Calculated properties

PBE+U predicts that MnRu2Ca3O9 (P1) has a V/N of 12.0 Å3/atom.
DFT-PBE predicts that FeB-type titanium monosilicide (Pnma) (+2% uniaxial strain parallel to [001]) has a V/N of 15.1 Å3/atom.
PET-OMat-S (machine-learned potential) predicts that ZnCd2S2Se (I-4m2) has a V/N of 25.2 Å3/atom.
SevenNet-l3i5+D3(BJ) (machine-learned potential) gives ordered Hf0.2Zr0.8O2 (I4/mmm) (ε_biax = -2.25% in the (001) plane) a V/N of 10.8 Å3/atom.
PET-OMAD-S (machine-learned potential) gives ordered Si0.5Sn0.5 (Pmm2) a V/N of 26.7 Å3/atom.
DFT-PBEsol gives L21 SnFeRu2 a V/N of 14.5 Å3/atom. In experiments on it, the volume is 14.91 Å³/atom (diffraction).
PET-OMAD-S (machine-learned potential) gives ordered GeS0.2Se0.4Te0.4 (Cm) (ε_biax = -4.5% in the (001) plane) a V/N of 22.7 Å3/atom.
rev-vdW-DF2 gives Ti2PbGeO6 (P4mm) a V/N of 13.0 Å3/atom.
DFT-PBE gives BaSb2 (P21/m) a V/N of 36.1 Å3/atom.
DFT-PBE gives zinc-blende boron antimonide a V/N of 18.3 Å3/atom.
DFT (LDA) predicts that ordered InTe0.5Se0.5 (P-6m2) (ε_biax = +3% in the (0001) plane) has a V/N of 32.6 Å3/atom.
DFT (LDA) gives AlBNAs (P-6m2) a V/N of 14.8 Å3/atom.
DFT-PBE predicts that ordered Ta0.75Nb0.25C (Pmmm) (+1.5% uniaxial strain parallel to [001]) has a V/N of 11.3 Å3/atom.
MACE-MPA-0 (machine-learned potential) predicts that V3HfO8 (P-4m2) has a V/N of 9.9 Å3/atom.
GFN1-xTB (tight binding) predicts that Al2AuInP4 (Pmm2) (-1.6% uniaxial strain parallel to [010]) has a V/N of 22.5 Å3/atom.
PET-MAD-S 1.6 (machine-learned potential) gives CuNaI2 (P4/mmm) a V/N of 27.5 Å3/atom.